## Co2IO6 in P312
DFT-r2SCAN results
E_f: -0.79 eV atom⁻¹

## NO2 in P21/m
r2SCAN+D4 results
E_f: -0.12 eV atom⁻¹

## glaserite-type Rb₃LuV₂O₈
r2SCAN+rVV10 results
E_f: -2.83 eV atom⁻¹

## beta-VO(SO₄) in Pnma
r2SCAN+U results
E_f: -1.93 eV atom⁻¹
experiment: VO(SO4) (phase not stated): formation enthalpy = -312.5 kcal/mol (298 K)

## Ba3ScSe4F in I4/mcm
DFT-r2SCAN results
E_f: -2.44 eV atom⁻¹

## Cm₂Mn₂Ga in Immm
DFT-r2SCAN results
E_f: -0.20 eV atom⁻¹

## NbFeAs in Pnma
DFT-r2SCAN results
E_f: -0.39 eV atom⁻¹

## Li2Cr3V2S8 in P-3m1
r2SCAN+rVV10 results
E_f: -1.22 eV atom⁻¹

## K₂AgInBi₂ in Ibam
DFT-r2SCAN results
E_f: -0.36 eV atom⁻¹

## CaPt(CN)₂ in Cmcm
DFT-r2SCAN results
E_f: -0.46 eV atom⁻¹

## iridarsenite (IrAs₂) in P2₁/c
DFT-r2SCAN results
E_f: -0.56 eV atom⁻¹

## Ba₂Pb in Fm3̄m
r2SCAN+rVV10 results
E_f: -0.67 eV atom⁻¹
experiment: Ba2Pb (Pnma): formation enthalpy = -201 kJ/mol

## BaRh₂Sb₂ in I4/mmm
DFT-r2SCAN results
E_f: -0.77 eV atom⁻¹

## Al₄O₅F₂ in Amm2
DFT-PBE results
E_f: -3.03 eV atom⁻¹

## CuAl₄As₃S₂ in I4̄m2
r2SCAN+rVV10 results
E_f: -0.72 eV atom⁻¹

## Ba₂Hf₃O₈ in P4̄m2
r2SCANh results
E_f: -3.68 eV atom⁻¹

## RbBF₄ in F4̄3m
DFT-r2SCAN results
E_f: -3.21 eV atom⁻¹
experiment: RbBF4 (Pnma): formation enthalpy = -1880 kJ/mol (298.15 K, National Bureau of Standards critical evaluation of thermochemical measurements)

## cubic perovskite RbTaO₃
DFT-r2SCAN results
E_f: -2.84 eV atom⁻¹

## LaInTe₂ in Amm2
DFT-HSE06 results
E_f: -1.30 eV atom⁻¹

## Li₂HSCl in Pnma
DFT-r2SCAN results
E_f: -1.30 eV atom⁻¹

## NbO in Pm3̄m
DFT-PBE results
E_f: -2.02 eV atom⁻¹
experiment: formation enthalpy = -405.8 kJ/mol (298 K)

## Li₃AsSe₄ in I4̄2m
DFT-r2SCAN results
E_f: -0.83 eV atom⁻¹

## CdAu₂Se₂ in C222
r2SCAN+rVV10 results
E_f: -0.19 eV atom⁻¹

## TlNd(CN)₄ in P4/nbm
DFT-r2SCAN results
E_f: 0.04 eV atom⁻¹

## Sc5TiGa3 in P6322
DFT-PBE results
E_f: -0.45 eV atom⁻¹

## C₄S₄Cl₂ in P1
rev-vdW-DF2 results
E_f: 0.21 eV atom⁻¹

## Co₂SnO₅(OH) in Cm
DFT-PBE results
E_f: -1.07 eV atom⁻¹

## Sc₂TiFeRh₄B₂ in P4/mbm
DFT-r2SCAN results
E_f: -0.84 eV atom⁻¹

## LiReO₄ in I4₁/a
DFT-r2SCAN results
E_f: -1.93 eV atom⁻¹
experiment: LiReO4 (phase not stated): formation enthalpy = -1060.4 kJ/mol (298.15 K)

## MnFePt₂Sb₂ in P4̄m2
DFT-r2SCAN results
E_f: -0.41 eV atom⁻¹

## ZnCo₂O₄ in I4̄
r2SCAN+U results
E_f: -1.16 eV atom⁻¹

## IrPt₈B in P3̄1m
DFT-PBE results
E_f: 0.00 eV atom⁻¹